First-principles data

With PBE, we obtain for IrSiZr (space group Pnma, #62) (non-spin-polarized) a volume of 16.2 Å³ per atom. Calculations on Mo5Ta4 (space group P-3m1, #164) with r²SCAN yield a volume of 16.5 Å³ per atom. Calculations on B2Fe2Mn3 (space group Amm2, #38) with r²SCAN yield a volume of 10.2 Å³ per atom. Calculations on double perovskite La2NiO6Pt with PBE yield a volume of 12.7 Å³ per atom. With r²SCAN, we obtain for Cs3LiSn4 (space group Cmcm) a volume of 43.8 Å³ per atom. Calculations on scheelite-type MoO4Sr (space group I41/a, #88) with PBE yield a volume of 15.2 Å³ per atom. As measured, it has a volume of 14.64 Å³/atom (298 K, diffraction). Calculations on Ni2Ir3Cu5 (space group P-4) with PBE yield a volume of 12.6 Å³ per atom. With r2SCAN+U+rVV10, we obtain for BrCl2CrCs (space group P4/mbm, #127) a volume of 27.5 Å³ per atom. With r2SCAN+rVV10, we obtain for LiHgCl3 (space group I-4m2) a volume of 23.8 Å³ per atom. With r2SCANh, we obtain for La3O3Sb (space group C2/m, #12) a volume of 22.1 Å³ per atom. Measurements on La3O3Sb (C2/m) find a volume of 22.02 Å³/atom (293 K, diffraction). Calculations on CaH6Li2Sr (space group P4/mmm, #123) with r2SCAN+rVV10 yield a volume of 10.1 Å³ per atom. With r²SCAN, we obtain for Ag2AsO6Ru (space group P1, #1) a volume of 12.4 Å³ per atom.